lautite (CuAsS) (Pnma), (001) surface, 5.5 Å film | PBE | computed bandgap 0.0 eV
Ga2AlAs3 (P3m1) | HSE06@PBE | computed bandgap 1.2 eV
ZrGeO₄ (Cmmm, no. 65), (010)-oriented surface, slab thickness = 13.4 Å | PBEsol | computed bandgap 1.3 eV
paraelectric NbLiO₃ (R3̄c, no. 167) | LDA | computed bandgap 2.4 eV; vs observed: NbLiO3 (R3c): band gap 3.95 eV (optical absorption)
PtPb intermetallic, (101̄0) slab, about 11 Å thick, with antimony in place of the outermost lead | PBEsol | computed bandgap 0.0 eV
orthorhombic MgGeN₂, (100)-oriented surface, slab thickness = 5.6 Å | LDA | computed bandgap 1.4 eV; vs observed: MgGeN2 (Pna21): band gap 4.28 eV (film, optical transmittance)
Y2BNBr2 (Cm), sheet, 1 layer | PBE+D3(BJ) | computed bandgap 0.0 eV
InAlN2 (Pna21), (100) surface, 11.5 Å film | PBE | computed bandgap 0.9 eV; vs observed: Al0.5In0.5N (alloy, wurtzite, P63mc): optical gap 2.56 eV (film, sputtered on sapphire, degenerate n-type 10^20-10^21 cm-3, Burstein-Moss shifted)
Cd₂PI (P3m1, no. 156), (112̄0)-oriented surface, slab thickness = 8.7 Å | PBE0@PBE | computed bandgap 2.8 eV
ZrSi₃O₈ (P2/m, no. 10) | GW (G0W0 from PBEsol) | computed bandgap 3.4 eV
CdHgS2 (R3m) | HSE06@PBE | computed bandgap 1.1 eV
Ge3Hf3N8 (C2) | HSE06@PBE | computed bandgap 2.9 eV
chalcopyrite InCuSe₂, (110)-oriented surface, slab thickness = 8.3 Å | PBE+D3(BJ) | computed bandgap 0.7 eV; vs observed: bulk InCuSe2 (chalcopyrite, I-42d): band gap 1.02 eV
CdSb-type ZnAs | GLLB-SC | computed bandgap 0.6 eV; vs observed: band gap 0.9 eV (diffuse reflectance)
α-As₂Te₃ (C2/m, no. 12), (100)-oriented surface, slab thickness = 7.0 Å | BLYP | computed bandgap 0.6 eV; vs observed: bulk As2Te3 (C2/m): band gap 1.0 eV (298 K)
GeSb₂Se₄ (R3m, no. 160), atomically thin sheet, 1 monolayer | optB88-vdW (remark: doubtful: the gap is so narrow that the bands may be crossed or inverted) | computed bandgap 0.1 eV
Ir2GaPb (P-6m2) | PBE | computed bandgap 0.0 eV
VCoNiSi3 (R3m), (11-20) surface, 5.7 Å film | PW91 | computed bandgap 0.0 eV
In2GaSe2S (Cm) | HSE06@PBE | computed bandgap 1.2 eV
rhombohedral BiI₃, atomically thin sheet, 1 monolayer | HSE06+D3(BJ) (remark: doubtful: the k-points may have missed a band edge, or a crossing of bands) | computed bandgap 3.3 eV; vs observed: BiI3 (6-layer polytype, R-3): band gap 2.8 eV (film, 1 layer, scanning tunnelling spectroscopy)
Ag2In (R3m), (11-20) surface, 7.6 Å film | r2SCAN | computed bandgap 0.0 eV
Cd3S2Se (P3m1), (11-20) surface, 6.4 Å film | GLLB-SC | computed bandgap 3.1 eV
Si₂CGe (Pmn2₁, no. 31), (100)-oriented surface, slab thickness = 10.0 Å | PBEsol | computed bandgap 0.4 eV
tin silicide (SnSi₂) (Imma, no. 74), (110)-oriented surface, 3.9-Å-thick slab passivated with hydrogen | rev-vdW-DF2 | computed bandgap 3.1 eV
NbW₂Mo intermetallic (Cmm2, no. 35) | PBEsol | computed bandgap 0.0 eV
Ba2SnO4, (001) film, about 13 Å thick, with Sr for the outermost Ba | HSE06@PBE | computed bandgap 4.2 eV
LaAgAl3 (I4mm), (100) surface, 10.9 Å film | PBE | computed bandgap 0.0 eV
GeSnSiN4 (Cm) | PW91 | computed bandgap 1.1 eV
BiSbSe₂Te (R3m, no. 160), atomically thin sheet, 1 monolayer | LDA | computed bandgap 0.8 eV; vs observed: bulk BiSbSe2Te (phase not stated): band gap 0.3 eV (single crystal, approximate, bulk gap of topological insulator)
platinum palladium germanide (PtPdGe₂) (Pmn2₁, no. 31), (010)-oriented surface, slab thickness = 17.4 Å | PBEsol | computed bandgap 0.0 eV
periclase (MgO) | PBEsol | computed bandgap 4.7 eV; vs observed: band gap 7.8 eV (rock-salt, approximate)
LuScSbBi, (11-20) film, about 9 Å thick | HSEsol | computed bandgap 0.0 eV